{"formula": "Cd5Hg3S7Se", "sg": "R3m", "xc": "Stillinger-Weber (force field)", "remark": "without LO-TO splitting", "highest optical phonon frequency at Γ [cm^-1]": 378}
{"formula": "NiCuBC", "sg": "Amm2, #38", "xc": "PET-OMat-S (machine-learned potential)", "remark": "without LO-TO splitting", "highest optical phonon frequency at Γ [cm^-1]": 1135}
{"formula": "Sn6S5Se", "sg": "Amm2", "xc": "HSE", "computed minimum vertical band gap [eV]": 0.351}
{"formula": "L12 FeNi₃", "xc": "PET-OMat-S (machine-learned potential)", "mean atomic volume [Å³/atom]": 11, "experiment": "volume 11.14 Å³/atom (diffraction)"}
{"formula": "Fe₄CoPt₂Ni", "sg": "Cm, #8", "case": "-0.75% equibiaxial strain in (001)", "xc": "GGA-PBEsol", "D(E) averaged from about 0.2 eV below to about 0.2 eV above EF [states/eV per atom]": 0.852, "electron spin polarization in an energy window around EF [%]": -37.51, "largest atomic spin magnetic moment [μ_B]": 2.762, "E_strain [meV atom⁻¹]": 1.126, "half-trace of the in-plane stress tensor (compression negative) [GPa]": -2.085}
{"formula": "Ca2TiSnO6", "sg": "Amm2", "xc": "BLYP", "mean atomic volume [Å³/atom]": 15}
{"formula": "Ba2SnO4", "sg": "I4/mmm", "case": "on the lattice of Ba2PbO4", "xc": "GGA-PBEsol", "static dielectric constant": 29}
{"formula": "zinc blende tantalum carbide", "xc": "rev-vdW-DF2", "mean atomic volume [Å³/atom]": 14, "experiment": "TaC (Fm-3m): volume 11.04 Å³/atom (diffraction)"}
{"formula": "zinc tin phosphide", "sg": "Fdd2, #43", "case": "chemically ordered, I-4", "xc": "LDA", "mean atomic volume [Å³/atom]": 22}
{"formula": "Hf₂Ti₂VN₅", "sg": "I4/mmm, #139", "case": "at 8 GPa", "xc": "PW91", "D(E) averaged from about 0.2 eV below to about 0.2 eV above EF [states/eV per atom]": 0.462}
{"formula": "Al₅BN₆", "sg": "R3, #146", "case": "+1.2% [0001] uniaxial strain", "xc": "HSE06@PBE", "computed band gap [eV]": 5.8}
{"formula": "ordered W₀.₅Mo₀.₅S₁.₂₅Se₀.₇₅", "sg": "Pm, #6", "xc": "GW (G0W0 from PBE)", "computed band gap [eV]": 1.2}
{"formula": "NaAuRe₂O₈", "sg": "I-4, #82", "case": "at 6 GPa", "xc": "BLYP", "conduction-band effective mass [m₀]": 0.79}
{"formula": "ordered Zr₀.₅Ti₀.₅N", "sg": "Cm, #8", "xc": "r²SCAN", "D(E) averaged from about 0.4 eV below to about 0.4 eV above EF [states/eV per atom]": 0.377, "relative energy E_rel (reference: C2/m ordering) [meV atom⁻¹]": 5.143}
{"formula": "MnCdTe2", "sg": "P-3m1", "xc": "RPBE", "D(E) averaged from about 0.2 eV below to about 0.2 eV above EF [states/eV per atom]": 0.130, "electron spin polarization in an energy window around EF [%]": 50.67, "largest atomic spin magnetic moment [μ_B]": 4.592}
{"formula": "Mg₂TiGeO₆", "sg": "R3, #146", "xc": "SCAN", "harmonic average of the effective mass of holes over crystal directions [m₀]": 1.575}
{"formula": "Mo₂Ni", "sg": "P-3m1, #164", "xc": "GGA-PBEsol", "mean atomic volume [Å³/atom]": 14}
{"formula": "niobium phosphide", "sg": "I4₁md, #109", "case": "+3% [001] uniaxial strain", "xc": "GGA-PBE", "mean strain normal to the load axis [%]": -0.769}
{"formula": "Pb₃C₂Ge", "sg": "P3m1, #156", "xc": "PET-MAD-S 1.6 (machine-learned potential)", "bulk modulus [GPa]": 59}
{"formula": "Sr₂ZrPbO₆", "sg": "Pmm2, #25", "xc": "GGA-PBE", "computed minimum vertical band gap [eV]": 1.435}
{"formula": "TiNbVN₃", "sg": "Imm2, #44", "xc": "PET-OMat-S (machine-learned potential)", "remark": "without LO-TO splitting", "highest optical phonon frequency at Γ [cm^-1]": 579}
{"formula": "MoReTe₄", "sg": "P-6m2, #187", "xc": "LDA", "D(E) averaged from about 0.2 eV below to about 0.2 eV above EF [states/eV per atom]": 0.647, "largest atomic spin magnetic moment [μ_B]": 0.004}
{"formula": "ZnVAsO6", "sg": "Cm", "xc": "GGA-PBEsol", "conduction-band effective mass [m₀]": 2.38}
{"formula": "Cs2NaFeF6", "sg": "Fm-3m", "case": "-4.5% biaxial strain in the (001) plane, other dimensions held", "xc": "SevenNet-0 (machine-learned potential)", "E_strain [meV atom⁻¹]": 20.03, "half-trace of the in-plane stress tensor (compression negative) [GPa]": -4.622}
{"formula": "CdAs2O6", "sg": "P-31m", "xc": "GW (G0W0 from PBE)", "computed band gap [eV]": 3.6}
{"formula": "Mo2Si5C7", "sg": "R3m", "case": "+3% biaxial strain in the (0001) plane, other dimensions held", "xc": "GFN1-xTB (tight binding)", "D(E) averaged from about 0.4 eV below to about 0.4 eV above EF [states/eV per atom]": 0.295}
{"formula": "CoNiGeSi", "sg": "P2₁, #4", "case": "under biaxial strain of -1.5% in the (100) plane, other dimensions fixed", "xc": "LDA", "D(EF) [states/eV per atom]": 0.430, "E_strain [meV atom⁻¹]": 7.555, "half-trace of the in-plane stress tensor (compression negative) [GPa]": -7.544}
{"formula": "Co", "sg": "Fm-3m", "case": "spins ferromagnetic", "xc": "GGA-PBEsol", "D(E) averaged from about 0.4 eV below to about 0.4 eV above EF [states/eV per atom]": 1.138, "electron spin polarization in an energy window around EF [%]": -61.98, "largest atomic spin magnetic moment [μ_B]": 1.630, "experiment": "Co (cubic close-packed (fcc), nanocrystalline, Fm-3m): ordered moment 1.8 μB (film, 21.6 nm, for Co, 300 K, SQUID magnetometry)"}
{"formula": "SbAgSn₂Al₂", "sg": "P-6m2, #187", "case": "at 1.5 GPa", "xc": "GGA-PBE", "remark": "doubtful", "D(E) averaged from about 0.2 eV below to about 0.2 eV above EF [states/eV per atom]": 0.344}
{"formula": "wurtzite cadmium telluride", "sg": "P6₃mc, #186", "case": "under biaxial strain of -3% in the (0001) plane, other dimensions fixed", "xc": "GGA-PBE", "lowest zone-center optical phonon frequency (negative if imaginary) [cm^-1]": 24.28}
{"formula": "TiNbGe₄", "sg": "F222, #22", "case": "under biaxial strain of -4.5% in the (001) plane, other dimensions fixed", "xc": "GGA-PBE", "mean NN distance [Å]": 2.614, "minimum distance from Nb to its nearest neighbors [Å]": 2.634, "d_max from Nb to its first coordination shell [Å]": 2.784}
{"formula": "Ba₂SrTi₃O₉", "sg": "Amm2, #38", "case": "-1.5% equibiaxial strain in (001)", "xc": "GGA-PBEsol", "E_strain [meV atom⁻¹]": 6.906, "half-trace of the in-plane stress tensor (compression negative) [GPa]": -5.816}